With PBE, we obtain for Pb8Cd2S5Te5 (Cm) (+2% uniaxial strain along [100], other dimensions held) a mean electron effective mass of 0.28 electron masses.

Calculations on AgCu<sub>2</sub>Al<sub>2</sub> (R3m, No. 160) with PBE yield a density of states within about 0.2 eV of the Fermi level of 0.294 states/eV per atom, a Drude plasma energy (mean over directions) of 7.093 eV, a Drude plasma energy (in the basal plane) of 7.127 eV, a Drude plasma energy (along c) of 7.025 eV, a resistivity times mean free path, ρλ (mean over directions) of 9.929 10⁻¹⁶ Ω m² and a resistivity times mean free path, ρλ (in the basal plane) of 9.319 10⁻¹⁶ Ω m².

Measurements on BaZrO3 (Pm-3m) find a band gap of 5.3 eV (cubic perovskite). Calculations on cubic BaZrO3 (Pm-3m) (started as Amm2) with GW (G₀W₀@PBE) yield a computed band gap of 4.6 eV.

Calculations on Ge3Si (R-3m) (+3% biaxial strain in the (0001) plane, other dimensions held) with PBEsol yield an energy relative to the unstrained cell of 21.21 meV/atom and a mean in-plane stress, positive in tension of 4.920 GPa.

With revPBE+D3(BJ), we obtain for Li<sub>3</sub>Pb (Fm-3m, No. 225) a bulk modulus of 31 GPa.

With LDA, we obtain for B<sub>2</sub>NP (P-6m2, No. 187) a volume of 13 Å³ per atom.

With MACE-MPA-0 (machine-learned potential), we obtain for YCoCu (Imma, No. 74) a lowest optical phonon at the zone centre (negative if imaginary) of 72.14 cm⁻¹.

With PBE, we obtain for HfZr<sub>3</sub>O<sub>8</sub> (P-4m2, No. 115) (uniaxial strain ∥ [001]: +3.6%) a volume of 12 Å³ per atom.

With PBEsol, we obtain for BAlAsSb (R3m, No. 160) a volume of 21 Å³ per atom.

With PBE, we obtain for ScZnTl (P6<sub>3</sub>/mmc, No. 194) a density of states within about 0.2 eV of the Fermi level of 0.777 states/eV per atom.

Calculations on InGaSe<sub>2</sub> (I222, No. 23) with PBE yield a lattice constant a of 6.618 Å, a lattice constant b of 7.994 Å, a lattice constant c of 8.083 Å, a density of 5.320 g/cm³, a mean distance to the nearest neighbour of 2.699 Å and a shortest distance from In to its first shell of neighbours of 2.640 Å.

With LDA, we obtain for TiNbN<sub>2</sub> (P4/mmm, No. 123) a volume of 10 Å³ per atom.

Calculations on W<sub>3</sub>MoSSe<sub>7</sub> (P3m1, No. 156) (under biaxial strain of +1% in the (0001) plane) with GFN1-xTB (tight binding) yield a computed smallest direct gap of 1.404 eV.

Calculations on AlPb2TaO6 (Pmm2) with r2SCAN yield a density of 9.735 g/cm³, a mean distance to the nearest neighbour of 2.072 Å, a lattice constant a of 3.953 Å, a lattice constant b of 7.836 Å, a lattice constant c of 3.956 Å and a mean distance from the Al site to its 6 nearest neighbours of 1.961 Å.

With LDA, we obtain for Ni<sub>3</sub>Ag<sub>3</sub>Sn<sub>2</sub> (R3m, No. 160) a density of states within about 0.2 eV of the Fermi level of 0.490 states/eV per atom.

With PBEsol, we obtain for TiWO5 (Amm2) (remark: doubtful: it includes the strain energy of another functional's geometry) a formation energy of -2.5 eV per atom.

Calculations on ScAl<sub>2</sub>BN<sub>4</sub> (Pm, No. 6) with PBE yield a lattice constant a of 4.922 Å, a lattice constant b of 3.130 Å, a lattice constant c of 5.377 Å, a density of 3.331 g/cm³, a mean distance to the nearest neighbour of 1.752 Å and a β of the conventional cell of 94.13 °.

Calculations on SnGeSb<sub>4</sub>Te<sub>8</sub> (R-3m, No. 166) with rev-vdW-DF2 yield a volume of 32 Å³ per atom.

In experiments on KBiO2 (C2/c), the volume is 18.92 Å³/atom (diffraction). Calculations on KBiO<sub>2</sub> (R-3m, No. 166) with MACE-MPA-0 (machine-learned potential) yield a volume of 18 Å³ per atom.

With PBE, we obtain for silver tantalate (AgTaO<sub>3</sub>) (R3c, No. 161) a formation energy of -2.0 eV per atom.

When unstrained BaTiO3 (R3m) is measured, the volume is 12.83 Å³/atom (diffraction). Calculations on rhombohedral barium metatitanate (R3m, No. 160) (uniaxial strain ∥ [0001]: -0.5%) with rigid-ion Morse (force field) (remark: doubtful) yield a volume of 13 Å³ per atom.

With RPBE, we obtain for HfC (Fm-3m) (on the lattice of TaC) a computed band gap of 0.0 eV.

Calculations on ScIn<sub>2</sub>GaO<sub>6</sub> (R3, No. 146) with PBEsol yield an elastic constant C13 of 123.6 GPa, an elastic constant C33 of 244.8 GPa, an elastic constant C44 of 68.67 GPa, a Poisson's ratio (Hill average) of 0.328, a longitudinal speed of sound in a polycrystal of 6.672 km/s and a transverse speed of sound in a polycrystal of 3.373 km/s.

Calculations on Sn<sub>5</sub>STe<sub>4</sub> (I4/mmm, No. 139) (uniaxial strain ∥ [001]: +1.5%) with PBE yield a volume of 32 Å³ per atom.

With PBEsol, we obtain for Ni6SiTe2 (I4mm) a density of 8.496 g/cm³, a mean distance to the nearest neighbour of 2.447 Å, a lattice constant a of 3.658 Å, a lattice constant c of 18.57 Å and a mean distance from the Te site to its first shell of neighbours of 2.542 Å.

With Stillinger-Weber (force field), we obtain for Hg<sub>2</sub>ZnTe<sub>3</sub> (Imm2, No. 44) (under biaxial strain of -0.75% in the (010) plane) an energy relative to the unstrained cell of 0.787 meV/atom and a mean in-plane stress, positive in tension of -0.537 GPa.

With PBE+D3(BJ), we obtain for BiNbBr<sub>8</sub> (C2/m, No. 12) (under biaxial strain of +0.75% in the (001) plane) an energy relative to the unstrained cell of 0.274 meV/atom and a mean in-plane stress, positive in tension of 0.229 GPa.

Calculations on CsO<sub>3</sub>Cl (R3m, No. 160) with LDA yield a computed smallest direct gap of 5.031 eV.

Calculations on L10 PdFe with PBEsol yield a volume of 13 Å³ per atom.

With PBEsol, we obtain for ZrNi<sub>2</sub> (Fd-3m, No. 227) a density of states within about 0.2 eV of the Fermi level of 1.017 states/eV per atom.

Calculations on Cu<sub>5</sub>FeSe<sub>6</sub> (P3m1, No. 156) ((0001) in-plane biaxial strain of +3%, no out-of-plane cell relaxation) with PET-OMat-S (machine-learned potential) yield an energy relative to the unstrained cell of 13.81 meV/atom and a mean in-plane stress, positive in tension of 3.408 GPa.

Calculations on fluorite-type chromium(II) hydride with r2SCAN (remark: not the ground state; doubtful) yield a formation energy of 0.0 eV per atom.